Compound & Functional & Mean atomic volume [Å^3/atom] & expt. \\
\hline
barite-type barium selenate & r2SCAN & 15.8 & volume = 15.65 Å³/atom (diffraction) \\